Computed values

When YMn₂O₄ (space group No. 15) is calculated with r2SCAN+rVV10 (remark: not the ground state), the largest spin moment on one atom is 4.469 μB.
When PdMnSbBi (space group P3m1) (-0.75% biaxial strain in the (0001) plane) is calculated with DFT-PBEsol, the volume is 20.8 Å³ per atom.
We ran DFT-PBEsol on Cs4HfZrI12 (space group R-3m) and found that its lattice constant a is 8.159 Å, its lattice constant c is 39.89 Å, its density is 5.034 g/cm³, its mean distance to the nearest neighbour is 3.112 Å, its shortest distance from I to its first shell of neighbours is 2.828 Å and its longest distance from I to its first shell of neighbours is 2.846 Å.
In the lab, TaRh3 (Pm-3m) shows a volume of 14.38 Å³/atom (diffraction). We ran LAK on L12 TaRh₃ and found that its volume is 15.1 Å³ per atom.
We ran PBE+D3(BJ) on WReS₃Se (space group No. 156) and found that its volume is 18.0 Å³ per atom.
We ran GLLB-SC on GeSi₂ (space group No. 119) (uniaxial [001] strain of -2%) and found that its mean electron mass is 0.28 electron masses.
We ran SevenNet-l3i5+D3(BJ) (machine-learned potential) on a sheet of InSbSTe2 (on the lattice of BiSbSTe2) and found that its lowest optical phonon at the zone centre (negative if imaginary) is 28.42 cm⁻¹.
When H12CuSnN2O6 (space group P-1) (+3% biaxial strain in the (100) plane) is calculated with DFT-HSE06, the largest spin moment on one atom is 0.703 μB.